Calculated properties

hcp Zn (P6₃/mmc), uniaxially strained by +3.6% along [11-20] by PBEsol (remark: doubtful: the k-mesh, or the interpolation on it, may be too coarse) -> lattice parameter c 4.520 Å, density ρ 7.672 g/cm3, mean NN distance 2.668 Å, shortest center-to-vertex distance in the Zn coordination polyhedron 2.668 Å, largest Zn–ligand distance in the first coordination shell 2.755 Å, avg. transverse strain ε_T -1.249 %; vs measured: unstrained Zn (distorted hcp, P63/mmc): density = 7.14 g/cm³ (298 K); unstrained Zn (hcp, P63/mmc): a = 2.664, c = 4.944 Å
Al₂AsSb (P-4m2), under 2 GPa by PET-OMat-S (machine-learned potential) -> V/N 25.9 Å³/atom
NiZn₃ (P4/mmm), in the NiCu₃ lattice by PBEsol -> mean density of states in a window of roughly ±0.2 eV centred on E_F 0.382 states/eV per atom, unscreened plasma energy averaged over polarisation directions 7.885 eV, basal-plane Drude plasma energy ħω_p 7.519 eV, ħω_p,c 8.571 eV, mean ρ_0 × λ over crystal directions 7.151 10⁻¹⁶ Ω m², (ρλ)_ab 7.807 10⁻¹⁶ Ω m²
hexagonal Li3P (P63/mmc) by PBE -> V/N 14.8 Å³/atom; vs measured: volume = 14.63 Å³/atom (167 K, diffraction)
NiAgCu₂ (P4/mmm) by PET-OMat-S (machine-learned potential) -> formation enthalpy 0.13 eV/atom
HfTi₃C₄ (P4/mmm) by PET-MAD-S 1.6 (machine-learned potential) -> B_0 229 GPa
AlN, +4.5% equibiaxial strain in (0001), other strain components zero by MEAM (force field) -> energy difference ΔE with respect to the unstrained lattice 61.05 meV/atom, mean in-plane stress (negative in compression) 18.48 GPa
hexagonal MoP, under 4 GPa by PBEsol -> Debye temperature from elastic constants 616.2 K; vs measured: MoP (hexagonal WC-type, P-6m2) at ambient pressure: Debye temperature = 573 K (single crystal, calorimetric, specific heat)
Al₂PAs (P-4m2), under biaxial strain of +1% in the (001) plane by PBEsol -> B_0 76 GPa
beta-Mg₂Si, under uniaxial strain of +3% in the [001] direction, other dimensions fixed by PW91 -> energy difference ΔE with respect to the unstrained lattice 6.758 meV/atom, applied uniaxial stress (σ > 0 for tension) 3.307 GPa
D022 TaAl₃ by PBEsol -> B_0 139 GPa
K4H3Br (Pm-3m) by PBE -> relative permittivity ε_r (electronic contribution, averaged over directions) 2.649, n_∞ (orientational average) 1.627, birefringence Δn (n_e − n_o) 0.000
L12 LiAl₃ by MS2 -> mean density of states in a window of roughly ±0.4 eV centred on E_F 0.303 states/eV per atom
antifluorite Li₂Se, uniaxially strained by -1.6% along [001] by PBEsol -> B_0 36 GPa
SrMg₂Sb₂ (P-3m1) by PET-OMAD-S (machine-learned potential) (remark: without LO-TO splitting) -> highest Γ-point phonon frequency 233 cm^-1
GaAlSb₂ (P-4m2), under 2 GPa by PBEsol+D3(BJ) -> calculated minimum direct band gap 0.748 eV
RuRh (R-3m) by PBE -> mean density of states in a window of roughly ±0.2 eV centred on E_F 1.075 states/eV per atom, ⟨v_F⟩ 5.900 10⁵ m/s, unscreened plasma energy averaged over polarisation directions 9.082 eV, basal-plane Drude plasma energy ħω_p 9.343 eV, ħω_p,c 8.535 eV, mean ρ_0 × λ over crystal directions 4.122 10⁻¹⁶ Ω m²
AlPSe₄ (I-4) by PBEsol -> formation enthalpy -0.35 eV/atom
CdZn₂SeTe₂ (I-4m2) by PET-OMat-S+D3(BJ) (machine-learned potential) (remark: doubtful) -> lattice thermal conductivity at 300 K, averaged over x, y and z 4.280 W/(m·K), κ_L (⊥ c, 300 K) 4.904 W/(m·K), isotopically pure lattice thermal conductivity κ_pure at 300 K, averaged over x, y and z 4.369 W/(m·K)
rock-salt BaSe (Fm-3m), +1% biaxial strain in the (001) plane by r2SCAN+D4 -> V/N 37.0 Å³/atom; vs measured: unstrained BaSe (Fm-3m): volume = 35.94 Å³/atom (diffraction)
ScAuGe (F-43m) by r2SCAN -> V/N 20.2 Å³/atom; vs measured: ScAuGe (P63mc): volume = 18.34 Å³/atom (diffraction)
B₂AsSb (R3m), +4.5% equibiaxial strain in (11-20), other strain components zero by PBEsol -> energy difference ΔE with respect to the unstrained lattice 56.06 meV/atom, mean in-plane stress (negative in compression) 11.47 GPa
WNbMo₂ (Fm-3m) by PBEsol (remark: doubtful) -> intrinsic resistivity at 300 K 4.8 uOhm cm
CaCuN (P6₃/mmc) by PET-MAD-S 1.6 (machine-learned potential) -> G_Hill 50.91 GPa, VRH Young's modulus 132.6 GPa, elastic stiffness constant C11 191.9 GPa, elastic stiffness constant C12 108.2 GPa, elastic stiffness constant C13 60.64 GPa, elastic stiffness constant C33 173.6 GPa
Ba2CuO2I (R-3m) by PBEsol -> B_0 44 GPa
CaPt₅ (P6/mmm) by revPBE -> formation enthalpy -0.52 eV/atom
ZnTe by PBEsol -> lattice thermal conductivity at 300 K, averaged over x, y and z 22.70 W/(m·K), isotopically pure lattice thermal conductivity κ_pure at 300 K, averaged over x, y and z 24.00 W/(m·K); vs measured: thermal conductivity = 0.18 W/(cm K), or 18 W/(m K) (cubic, 300 K)
Na2Te (Fm-3m), -2% uniaxial strain along [001] by PET-OMat-S (machine-learned potential) -> energy difference ΔE with respect to the unstrained lattice 0.934 meV/atom, applied uniaxial stress (σ > 0 for tension) -0.479 GPa
CaF2-type PtAl₂, under 4.5 GPa by PBEsol (remark: doubtful) -> electron-phonon coupling constant λ 0.399
AgPdSn₂ (P-3m1) by PBEsol -> B_0 93 GPa
TiRh₃ (Pm-3m) by PBEsol -> V/N 13.7 Å³/atom; vs measured: volume = 13.96 Å³/atom (diffraction)
zinc-blende BeS (F-43m) by AM05 -> calculated electronic band gap 2.99 eV; vs measured: band gap = 5.5 eV